- chalcopyrite magnesium silicon diphosphide: DFT-LDA theoretical energy band gap 1.13 eV [measured: band gap = 2.2 eV]
- Ag2MnPbTe4 (I-42m, #121): GGA-PBEsol theoretical energy band gap 0.00 eV
- Sr3Ga2O6 (I4/mmm): mBJ theoretical energy band gap 3.41 eV
- HfNb2WP4 (Pmm2, #25): r²SCAN theoretical energy band gap 0.00 eV
- BaCu4As2 (Cmmm, #65): r²SCAN theoretical energy band gap 0.00 eV
- WAlO4 (C2/m, #12), (001)-plane biaxial strain: +2%, cell clamped out of plane: DD-r²SCANH theoretical energy band gap 2.76 eV
- La4S2TeSeH4 (C2/m, #12): r²SCAN+D4 theoretical energy band gap 2.33 eV
- Pb3Zn2S3Te2 (R3m, #160), in the unit cell of Pb3Cd2S3Te2: vdW-DF (remark: doubtful: the cells may differ in a second way, such as a distortion that only some of them made, so their differences needn't come from the stated change) theoretical energy band gap 0.39 eV